Computed values

## monoclinic Mg₄VO₅ (space group C2/m)
r²SCAN+rVV10 results
density: 4.07 g/cm³
energy above competing phases: 14 meV/atom
cohesive energy: 5.52 eV/atom

## triclinic Ag₂CdSnTe₃S (space group P1)
r²SCAN+rVV10 results
density: 5.82 g/cm³
energy above competing phases: 48 meV/atom
cohesive energy: 2.98 eV/atom

## tetragonal AgIn₃As₂S₂ (space group P4̄m2)
r²SCAN with spin-orbit coupling results
band gap with spin-orbit coupling in r2SCAN: 0.29 eV

## triclinic KNa₂P₃O₉ (space group P1̄)
r2SCAN results
shear modulus: 17 GPa
Young's modulus: 44 GPa

## cubic BaLa₂O₄ (space group Fd3̄m)
HSE06 results
formation energy: -3.25 eV/atom

## tetragonal ordered AlSb₀.₅P₀.₅ (space group P4̄m2)
DD-r²SCANH with spin-orbit coupling results
excess of the least direct gap over the band gap by DD-r2SCANH: 0.01 eV

## tetragonal Zr₃GeO₈ (space group I4̄2m)
r2SCAN results
volume: 11.0 Å³/atom
measured: volume = 10.91 Å³/atom (diffraction)

## monoclinic AlV₃O₉ (space group C2/c)
r2SCAN results
shear modulus: 35 GPa
Young's modulus: 85 GPa

## CuAl2-type Zr₂Rh
r2SCAN results
shear modulus: 8.7 GPa
Young's modulus: 25.4 GPa

## cubic HgGa₂O₄ (space group Fd3̄m)
r²SCAN+rVV10 results
density: 8.24 g/cm³
energy above competing phases: 42 meV/atom
cohesive energy: 4.22 eV/atom

## tetragonal Ce₂ZnSb₄ (space group P4̄m2)
r²SCAN+rVV10 results
formation energy: -0.86 eV/atom

## orthorhombic Ba₃CdGa (space group Cmcm)
r²SCAN+rVV10 results
shear modulus: 9 GPa
Young's modulus: 22 GPa

## orthorhombic Sc₄Ni₃Ir(112) (space group Pmmm), no spin
r2SCAN results
surface energy: 1.54 J/m2

## Cs2SiB4O9 (space group C2), (100) surface
r2SCAN results
ionization potential: 5.62 eV

## Zr3TiFe8 (space group R3m)
r2SCAN results
formation energy: -0.20 eV/atom

## InSbS4 (space group P2/m), neutral S vacancy, S-rich
r²SCAN+rVV10 results
formation energy: 0.64 eV